Computed values

Na3Cu2GaO6 (C2/m) by r2SCAN meta-GGA -> modulus of rigidity 57 GPa, elastic modulus 139 GPa
Cu2HgSiTe2Se2 (C2) by Boltzmann equation in the hybrid HSE06 -> relative coherence contribution to the lattice thermal conductivity at 300 K (BTE, HSE06) 5.29 %, κ_ph anisotropy ratio (max/min, 300 K, HSE06-BTE) 1.31, min. principal κ_L (300 K, BTE, HSE06) 1.36 W/m·K, avg. phonon linewidth/frequency (300 K, BTE, HSE06) 3.38 %, HSE06 lattice thermal conductivity κ_lat at 300 K, averaged over x, y and z 1.62 W/m·K
InTi3Se6 (P-3m1) by r2SCAN+rVV10, from the optical spectrum -> free-carrier plasma energy 2.51 eV
Ca2Ga2SeS4 (P-3m1) by r2SCAN+rVV10 -> bulk modulus K 43 GPa
Na2PdO2 (Immm) by r2SCAN meta-GGA -> total magnetic moment per atom 0.0 Bohr magnetons per atom
SiSe (P21/c), temperature: 600, bands: hse06, carriers: holes, doping: 19 by strained cells' levels (r2SCAN, without spin-orbit coupling) -> valence-band deformation potential 2.3 eV
Al2CTe (I-42d), (101) surface by r2SCAN+rVV10 -> VBM depth below vacuum 4.7 eV
LaMnPN (P4/nmm) by r2SCAN meta-GGA -> maximum magnetic moment on an individual atom 1.91 μ_B, magnetization 0.37 T, magnitude of the spin polarization at the Fermi level 31 %, ferromagnetic stabilization energy relative to the lowest competing magnetic order 4 meV per magnetic atom
LaTa3O9 (Pnma) by r2SCANh -> cell volume per atom 12 Å3/atom; vs measured: volume 12.11 Å³/atom (diffraction)
KAg3S2 (Fd-3m) by r2SCAN+rVV10 -> cell volume per atom 23 Å3/atom
paraelectric LiNbO3 (R-3c) by B3LYP -> cell volume per atom 11 Å3/atom; vs measured: volume 10.29 Å³/atom (diffraction)
GeSi2O6 (C2), temperature: 300 by HSE06 hybrid DFT -> κ_L along the highest-κ_L direction (BTE, HSE06, 300 K) 7.07 W/m·K, average isotopically pure lattice thermal conductivity at 300 K (BTE, HSE06) 5.25 W/m·K, four-phonon scattering fraction for heat-carrying phonons at 300 K (BTE, HSE06) 30.9 %, phonon mean free path at 50% cumulative lattice thermal conductivity at 300 K (BTE, HSE06) 13.7 nm, lattice thermal conductivity along the a axis at 300 K from the Boltzmann transport equation with HSE06 3.93 W/m·K, lattice contribution to the thermal conductivity along b at 300 K (Boltzmann transport, HSE06 hybrid functional) 4.67 W/m·K
BaSr3Zr4Se12 (Pm) by r2SCAN meta-GGA -> bulk modulus K 49 GPa
Sc2SiTe (R-3m) by Ziman's formula (on r2SCAN's electron-phonon coupling, with PBEsol's spin-orbit correction) -> d ln ρ_e-ph/dT at T = 300 K (r2SCAN, SOC-corrected where applicable) 0.394 % per K
Li2Ta4O11 (R-3c) by HSE06 hybrid DFT (remark: without LO-TO splitting) -> highest phonon wavenumber at q = 0 (without LO–TO splitting) 907 1/cm
Co2Pt3 (I4/mmm) by r2SCAN meta-GGA -> maximum magnetic moment on an individual atom 2.24 μ_B, magnetization 0.89 T, magnitude of the spin polarization at the Fermi level 53 %, ferromagnetic stabilization energy relative to the lowest competing magnetic order 16 meV per magnetic atom
AuCrS2 (R-3m) by HSE06 hybrid DFT -> theoretical minimum direct band gap 2.64 eV
Ti3NiAl2N (Fd-3m) by r2SCAN meta-GGA -> ΔH_f -1.0 eV/atom
Ti6ON2 (Pnnm), (111) face by r2SCAN meta-GGA -> surface formation energy 2.5 J m⁻²
WC-type MoN, (0001) face by r2SCAN meta-GGA -> surface formation energy 1.6 J m⁻²
Th4Ge3S (R-3m) by r2SCAN meta-GGA -> intermediate-to-maximum principal plasma frequency ratio 1, total solar absorptance of a smooth, flat surface 55 %, daylight transmittance at a film thickness of 10 nm 32 %, −ε′/ε″ (633 nm) 0.00, reflectance at 633 nm 42 %, polarization-dependent reflectance difference (633 nm) 0 points
Ga8O5(BO4)(BO3)3 (Cm) by an optimally tuned hybrid with spin-orbit coupling -> theoretical E_g 6.5 eV; vs measured: Ga8O5(BO4)(BO3)3 (C2/m): band gap 4.46 eV (powder, hydrothermal synthesis)
CaTiGe2O6 (P21/c) by r2SCAN meta-GGA -> total magnetic moment per atom 0.0 Bohr magnetons per atom
LaCrPO6 (Cc), temperature: 300 by Boltzmann equation in the hybrid HSE06 (remark: without scattering by spins) -> average lattice thermal conductivity at 300 K from the Boltzmann transport equation (HSE06) 3.83 W/m·K, min. principal κ_L (300 K, BTE, HSE06) 3.03 W/m·K, κ_ph anisotropy ratio (max/min, 300 K, HSE06-BTE) 1.45
Cu2CdGeSeS3 (Cm), temperature: 300 by HSE06 hybrid DFT -> κ_L,c (300 K, BTE, HSE06) 4.18 W/m·K
BaPd3Au2 (P6/mmm), (21-32) surface by r2SCAN meta-GGA -> surface formation energy 1.2 J m⁻²
MgFeGaO4 (P4122) by r2SCAN+U -> maximum magnetic moment on an individual atom 4.00 μ_B, magnetization 0.00 T, ferromagnetic stabilization energy relative to the lowest competing magnetic order -8 meV per magnetic atom
YMn6Sn6 (P6/mmm) by r2SCAN meta-GGA (remark: the magnetic order is undecided) -> total magnetic moment per atom 1.6 Bohr magnetons per atom
Dy2MgSi2 (P4/mbm) by anisotropic Eliashberg theory in r2SCAN -> superconducting transition temperature from anisotropic Eliashberg theory in r2SCAN, including any correction for spin-orbit coupling 0.0 K
HgBiAs (R3m) by r2SCAN, for the best-conducting or the mean polarisation -> interband onset energy (interband ε₂ = 1, best-conducting or average polarisation) 0.52 eV
MnZr2Se4 (C2/m) by r2SCAN meta-GGA -> ρ_calc 5.89 g/cm^3, formation energy with respect to competing phases 11 meV/atom, cohesive energy of the solid 4.92 eV/atom, density of states at the Fermi energy 0.30 per eV per atom
LiSrSb (Pnma) by r2SCAN+rVV10 -> ΔH_f -1.1 eV/atom